{"compound": "VRh2Pt", "space_group": "P4/mmm", "method": "r²SCAN", "Fermi velocity averaged over the Fermi surface [10⁵ m/s]": 3.345, "polarization-averaged intraband plasma energy [eV]": 5.021, "ħω_p,ab [eV]": 5.097, "Drude plasma frequency for light polarized along c [eV]": 4.867, "ρ × λ (directional average) [10⁻¹⁶ Ω m²]": 8.601, "ab-plane ρ × λ [10⁻¹⁶ Ω m²]": 8.430}
{"compound": "trigonal Ce2O2Se", "space_group": "#164", "system": "using the Ce2O2S cell parameters", "method": "r²SCAN", "remark": "doubtful: the cell isn't fully relaxed", "net magnetic moment μ [μB/atom]": 0.40}
{"compound": "rhombohedral ordered PbS0.75Te0.25", "space_group": "#160", "method": "HISS+SOC", "remark": "doubtful: it relaxed to a cell whose proportions differ from the given one's by over 8%", "calculated electronic band gap [eV]": 0.86}
{"compound": "rhombohedral NaTi2BiO6", "space_group": "#146", "method": "GGA-PBEsol", "calculated Eg (direct) [eV]": 2.794, "expt.": "Na0.5Bi0.5TiO3 (alloy, R3c): optical gap 3.03 eV (ceramic, direct-gap Tauc extrapolation, UV-visible Tauc plot)"}
{"compound": "cubic MgRhSb", "space_group": "#216", "method": "r²SCAN", "remark": "without LO-TO splitting", "highest phonon wavenumber at q = 0 (without LO–TO splitting) [cm^-1]": 245}
{"compound": "B1 BeTe", "method": "PET-OMat-S (machine-learned potential)", "volume [Å3/atom]": 19.3}
{"compound": "cubic perovskite LiBaF3", "method": "r²SCAN", "volume [Å3/atom]": 12.6}
{"compound": "monoclinic Mg2Hg2Se3S", "space_group": "#6", "method": "r²SCAN", "remark": "doubtful", "directional harmonic mean hole mass ⟨1/mh*⟩⁻¹ [m_0]": 0.615}
{"compound": "monoclinic Hg2Zn2Se3Te", "space_group": "#5", "method": "HSE", "ΔHf [eV per atom]": -0.55}
{"compound": "tetragonal Ga2AlN3", "space_group": "#119", "system": "at 2.5 GPa", "method": "PET-OMAD-S (machine-learned potential)", "volume [Å3/atom]": 10.9}
{"compound": "tetragonal GaAl2PAs2", "space_group": "#119", "method": "GW (G0W0 from PBE)", "calculated electronic band gap [eV]": 1.97}
{"compound": "orthorhombic Au2NaAg5", "space_group": "#65", "method": "GGA-PBEsol", "ΔHf [eV per atom]": -0.05}
{"compound": "Zn2PN3", "space_group": "Cmc21", "system": "-2% uniaxial strain along [100]", "method": "HSE", "calculated electronic band gap [eV]": 4.17, "expt.": "unstrained Zn2PN3 (Cmc21): band gap 4.2 eV (powder, N K-edge X-ray emission and absorption spectroscopy)"}
{"compound": "CuAu-type In0.5Ga0.5P", "method": "r²SCAN", "lattice parameter along the a axis [Å]": 4.001, "length of lattice vector c [Å]": 5.713, "calculated density [g/cm³]": 4.474, "mean nearest-neighbor separation [Å]": 2.425, "minimum nearest-neighbour distance for Ga [Å]": 2.390}
{"compound": "tetragonal Pt2Cu5Ag", "space_group": "#139", "method": "HSE12", "calculated electronic band gap [eV]": 0.00}
{"compound": "cubic MgHf3C", "space_group": "#221", "method": "PET-MAD-S 1.6 (machine-learned potential)", "Hill shear modulus [GPa]": 84.88, "VRH Young's modulus [GPa]": 206.5, "elastic stiffness c11 [GPa]": 247.9, "elastic stiffness c12 [GPa]": 58.05, "elastic stiffness c44 [GPa]": 78.77, "Poisson's ratio from the Hill-averaged bulk and shear moduli": 0.216}
{"compound": "Ag2AuIn", "space_group": "R3m", "system": "on the lattice of Ag2ZnIn", "method": "GGA-PBEsol", "electronic density of states near the Fermi level (within about 0.2 eV) [states/eV per atom]": 0.312, "polarization-averaged intraband plasma energy [eV]": 7.206, "ħω_p,ab [eV]": 7.370, "Drude plasma frequency for light polarized along c [eV]": 6.866, "ρ × λ (directional average) [10⁻¹⁶ Ω m²]": 10.86, "ab-plane ρ × λ [10⁻¹⁶ Ω m²]": 10.57}
{"compound": "hexagonal Sn", "space_group": "#189", "method": "LAK", "electronic density of states near the Fermi level (within about 0.2 eV) [states/eV per atom]": 0.524}
{"compound": "alpha-Li2O", "system": "+1% strain along the [001] axis, no transverse cell relaxation", "method": "PBEsol+D3(BJ)", "strain energy Es [meV per atom]": 0.498, "uniaxial stress σ (positive in tension) [GPa]": 2.054}
{"compound": "tetragonal BaLa2Zn3", "space_group": "#123", "method": "PET-MAD-S 1.6 (machine-learned potential)", "elastic stiffness c44 [GPa]": 20.03, "Poisson's ratio from the Hill-averaged bulk and shear moduli": 0.316, "polycrystalline longitudinal sound velocity [km s⁻¹]": 3.103, "isotropic aggregate VS [km s⁻¹]": 1.610, "θD from elastic constants [K]": 175.8}
{"compound": "orthorhombic BaAg2GaSn", "space_group": "#44", "method": "GGA-PBEsol", "lowest zone-center optical phonon frequency (negative if imaginary) [cm^-1]": 41.62, "dimensionless electron–phonon coupling λel-ph": 0.832, "mean free path le of conduction electrons at 300 K [nm]": 4.998}
{"compound": "rhombohedral MgZn4Se2Te3", "space_group": "#160", "system": "uniaxially strained by +2% along [1-100]", "method": "SevenNet-l3i5 (machine-learned potential)", "strain energy Es [meV per atom]": 1.794, "uniaxial stress σ (positive in tension) [GPa]": 1.035}
{"compound": "tetragonal Ga2AlAsSb2", "space_group": "#119", "system": "uniaxially strained by -1% along [110]", "method": "GGA-PBEsol", "average lateral strain [%]": 0.251}
{"compound": "orthorhombic Na2TiSe3", "space_group": "#44", "method": "r²SCAN", "static relative permittivity": 6.8}
{"compound": "ScZn2", "space_group": "P6/mmm", "method": "r²SCAN", "lattice parameter along the a axis [Å]": 4.311, "length of lattice vector c [Å]": 3.184, "calculated density [g/cm³]": 5.693, "mean nearest-neighbor separation [Å]": 2.644}
{"compound": "cubic Ra2YPO6", "space_group": "#225", "method": "GGA-PBEsol", "calculated Eg (direct) [eV]": 4.428}
{"compound": "trigonal HfSi2S6", "space_group": "#162", "method": "r²SCAN+rVV10", "volume [Å3/atom]": 20.1}
{"compound": "tetragonal ScZr2Mg", "space_group": "#119", "method": "GGA-PBEsol", "room-temperature resistivity [μΩ·cm]": 70.5}
{"compound": "monoclinic Ta5Mo", "space_group": "#10", "method": "HSEsol+SOC", "electronic density of states near the Fermi level (within about 0.4 eV) [states/eV per atom]": 0.901}
{"compound": "tetragonal Cu2AlBS4", "space_group": "#82", "system": "(001) in-plane biaxial strain of +0.8%", "method": "r²SCAN", "lowest zone-center optical phonon frequency (negative if imaginary) [cm^-1]": 88.65}
{"compound": "cubic Mn3Co", "space_group": "#221", "system": "using the Mn3Ir cell parameters", "method": "HSE", "electronic density of states near the Fermi level (within about 0.2 eV) [states/eV per atom]": 0.373, "spin polarization near the Fermi level [%]": -25.94, "largest atomic spin magnetic moment [μB]": 4.198}
{"compound": "monoclinic La2Al2SeS3", "space_group": "#6", "method": "PET-OMat-S (machine-learned potential)", "ΔHf [eV per atom]": -1.42}